K₂Li₂Th₃P₄ (potassium lithium thorium phosphide) (space group R-3m, rhombohedral) by r2SCAN+rVV10 → volume 26.7 Å³ per atom
CsBTeS (space group C2/m, monoclinic) by r2SCAN+rVV10 → volume 34.8 Å³ per atom
HfOBr2 (space group Imm2) by r2SCAN meta-GGA → volume 25.7 Å³ per atom
TiRh₆SiB₃ (space group P-6m2, hexagonal) by r2SCAN meta-GGA → volume 11.8 Å³ per atom
Cu₂GeS₃ (space group C222₁, orthorhombic), no spin by HSE06 hybrid DFT → volume 18.6 Å³ per atom
CaC2-type BaO₂ by r2SCAN meta-GGA → volume 16.6 Å³ per atom [measured: volume 16.33 Å³/atom (diffraction)]
Li₃Cu₃N₂ (lithium copper nitride) (space group R32, rhombohedral) by r2SCAN meta-GGA → volume 13.5 Å³ per atom
Cs₃BaSbTe (space group P3m1, trigonal) by r2SCAN meta-GGA → volume 47.9 Å³ per atom